Calculations on CaHf<sub>2</sub>O<sub>5</sub> in P2<sub>1</sub>/c, No. 14 with r²SCAN yield a modulus of rigidity of 110 GPa and an E of 277 GPa. With r²SCAN, we obtain for TiAg<sub>5</sub>Hg in P2/m, No. 10 (remark: the magnetic order is undecided) a magnetization M of 0.00 μ_B/atom. Calculations on the (110) surface of Ta5Re2Os8Al5 in I4/m with r²SCAN yield a surface energy of 3.39 J/m². With r²SCAN, we obtain for the (10-2) surface of AgNiPd3Se4 in P21 (no spin) a work function of 5.13 eV. Calculations on VTcO4 in I41md with r2SCAN+U yield a calculated energy band gap of 0.00 eV. Calculations on Cu20Fe2O13 in C2 with r2SCAN+U yield a mean atomic volume of 13.3 Å³ per atom. With r²SCAN, we obtain for NaTiSe<sub>2</sub> in R-3m, No. 166 a B<sub>0</sub> of 52 GPa. With r2SCAN+rVV10, we obtain for HfRuTaO<sub>7</sub> in P2<sub>1</sub>/c, No. 14 a heat of formation of -2.56 eV/atom. Calculations on BeGeO<sub>3</sub> in Cmcm, No. 63 with r²SCAN yield a mean atomic volume of 8.8 Å³ per atom. With r2SCAN+rVV10, we obtain for NiAu<sub>2</sub>As<sub>2</sub> in P2<sub>1</sub>/c, No. 14 a mean atomic volume of 16.9 Å³ per atom. Calculations on the (110) surface of Al2AsP in I-42d with r²SCAN yield a surface energy of 0.94 J/m². With r²SCAN, we obtain for FeNi<sub>2</sub>Au in Cmcm, No. 63 a magnitude of the spin polarisation of the Fermi-level density of states of 49 %. With r2SCAN+rVV10, we obtain for HoGaBr<sub>6</sub> in P-1, No. 2 (remark: 4f levels left out) a calculated energy band gap of 3.65 eV. Calculations on Ra<sub>3</sub>BaBi<sub>2</sub>O<sub>9</sub> in P-1, No. 2 (no spin) with r²SCAN yield a D<sub>calc</sub> of 8.42 g/cm3 and an atomisation energy per atom of 4.51 eV/atom. Calculations on YB3O6 in Ibam with r²SCAN yield a magnetization M of 0.00 μ_B/atom. With r2SCAN+rVV10, we obtain for Hf2SnO5 in Pca21 a heat of formation of -3.24 eV/atom. Calculations on Cr2Mo2Te5 in P-1 with r2SCAN+rVV10 (remark: the magnetic order is undecided) yield a magnetization M of 0.00 μ_B/atom. Calculations on Au<sub>2</sub>(O<sub>2</sub>)F<sub>6</sub> in P-31m, No. 162 with r2SCAN+rVV10 yield a mean atomic volume of 20.8 Å³ per atom. With r2SCAN+rVV10, we obtain for Ho2CrO2S4 in P-3m1 (remark: 4f moments left out; the magnetic order is undecided) a magnetization M of 0.33 μ_B/atom. Calculations on wurtzite MnO(10-10) surface in P6<sub>3</sub>mc, No. 186 with r2SCAN+U yield a surface energy of 1.02 J/m². Calculations on Mn2AsTe in P-6m2 with r²SCAN yield a maximum atomic magnetic moment μ<sub>max</sub> of 4.04 μB, a μ_0M_s of 0.00 T, a magnitude of the spin polarisation of the Fermi-level density of states of 0.00 % and a ferromagnetic stabilization energy relative to the lowest competing magnetic order of -20 meV per magnetic atom. Calculations on BaRhO<sub>3</sub> in Pnma, No. 62 with GGA-PBEsol yield a mean atomic volume of 14.2 Å³ per atom. Experiment gives BaRhO3 (P63/mmc) a volume of 13.78 Å³/atom (diffraction). Calculations on InSn<sub>2</sub>Te in P-3m1, No. 164 with r²SCAN yield a mean atomic volume of 36.7 Å³ per atom. Calculations on Sc9B in C2/m with r²SCAN (remark: the magnetic order is undecided) yield a magnetization M of 0.59 μ_B/atom.